Calculated properties

GGA-PBE gives Ga2PAs (P-4m2) (on the lattice of In2PAs) a bulk elastic modulus of 18 GPa.
PET-OMat-S (machine-learned potential) gives Mn$_{6}$GaGe (manganese gallium germanide) (#123) a bulk elastic modulus of 143 GPa.
PET-OMat-S (machine-learned potential) gives Mn3Si (Pm-3m) a bulk elastic modulus of 106 GPa.
GGA-PBEsol gives K2LaLuTe4 (C2/m) a bulk elastic modulus of 29 GPa.
GGA-PBE gives LaGd$_{3}$O$_{6}$ (lanthanum gadolinium oxide) (#6) a bulk elastic modulus of 123 GPa.
GGA-PBEsol predicts that spinel MgRh$_{2}$O$_{4}$ has a bulk elastic modulus of 187 GPa.
GGA-PBEsol predicts that TiMoN2 (P-6m2) has a bulk elastic modulus of 332 GPa.
SevenNet-l3i5 (machine-learned potential) gives ZrWTi$_{2}$O$_{8}$ (zirconium tungsten titanium oxide) (#47) a bulk elastic modulus of 201 GPa.
PET-OMat-S (machine-learned potential) gives CoNi3Ge2Si2 (Pm) a bulk elastic modulus of 156 GPa.
PET-OMat-S (machine-learned potential) predicts that intermetallic CoNiCu$_{2}$ (#25) has a bulk elastic modulus of 171 GPa.
In experiments on CoSi2 (Fm-3m), the bulk modulus is 158 GPa (298 K, 660 A film on Si(100), from fitted C11 and C12, Brillouin scattering). DFT-LDA predicts that fluorite-type CoSi2 (Fm-3m) has a bulk elastic modulus of 204 GPa.
RPBE predicts that TiInN$_{2}$ (titanium indium nitride) (#123) has a bulk elastic modulus of 179 GPa.
MACE-MPA-0 (machine-learned potential) predicts that TmLi2In (Fm-3m) (on the lattice of TmAu2In) has a bulk elastic modulus of 37 GPa.
MACE-MPA-0 (machine-learned potential) gives ordered Sc$_{0.6}$Ga$_{0.2}$Al$_{0.2}$N (#8) a bulk elastic modulus of 195 GPa.
r2SCAN+D3(BJ) gives ZrTe2 (P-3m1) a bulk elastic modulus of 27 GPa.
MACE-MPA-0 (machine-learned potential) gives GeO (#225) a bulk elastic modulus of 181 GPa.
MACE-MPA-0 (machine-learned potential) predicts that Suzuki-type Li$_{6}$MgCl$_{8}$ (#225) has a bulk elastic modulus of 32 GPa.
MACE-MPA-0 (machine-learned potential) predicts that PbGe$_{2}$SeTe$_{2}$ (#156) has a bulk elastic modulus of 29 GPa.
As measured, CoAl (Pm-3m) has a bulk modulus of 162 GPa (CsCl type). PW91 gives B2 CoAl (Pm-3m) a bulk elastic modulus of 181 GPa.
PBE+D3(BJ) gives ordered In$_{0.5}$Al$_{0.5}$Bi (#156) a bulk elastic modulus of 39 GPa.
PET-OMat-S (machine-learned potential) predicts that CsZnBr$_{3}$ (cesium zinc bromide) (#194) has a bulk elastic modulus of 12 GPa.
SevenNet-l3i5 (machine-learned potential) predicts that TaNb3As2Bi2 (Pmm2) (remark: doubtful: it relaxed to a cell whose proportions differ from the given one's by over 8%) has a bulk elastic modulus of 146 GPa.
MACE-MPA-0 (machine-learned potential) predicts that Ni$_{3}$GeSi$_{2}$ (#25) has a bulk elastic modulus of 167 GPa.
When AlN (wurtzite, P63mc) is measured, the bulk modulus is 209 GPa (ultrasonics). GGA-PBEsol gives AlN (aluminum nitride) (#194) (starting from the NiAs-type structure) a bulk elastic modulus of 252 GPa.
r²SCAN gives Th$_{2}$SbO$_{2}$I (#99) (remark: doubtful: it relaxed to a cell whose proportions differ from the given one's by over 8%) a bulk elastic modulus of 28 GPa.
DFT-LDA predicts that Sn$_{3}$S$_{2}$Se (#164) (constrained to the Pb$_{3}$S$_{2}$Se lattice) has a bulk elastic modulus of 46 GPa.
MACE-MPA-0+D3(BJ) (machine-learned potential) gives ordered W$_{0.75}$Mo$_{0.25}$Se$_{1.25}$Te$_{0.75}$ (#6) a bulk elastic modulus of 64 GPa.
SevenNet-l3i5 (machine-learned potential) predicts that Ru$_{2}$PtNiSi$_{8}$ (ruthenium platinum nickel silicide) (#160) has a bulk elastic modulus of 157 GPa.
SevenNet-0 (machine-learned potential) predicts that CdGeSi2O7 (C2) has a bulk elastic modulus of 154 GPa.
In experiments on BP (F-43m), the bulk modulus is 172 GPa. BLYP predicts that wurtzite BP has a bulk elastic modulus of 148 GPa.
PBE+D3(BJ) predicts that Cd$_{2}$SbCl (#160) has a bulk elastic modulus of 26 GPa.
MACE-MPA-0 (machine-learned potential) gives Ga7InAs8 (Pm) a bulk elastic modulus of 60 GPa.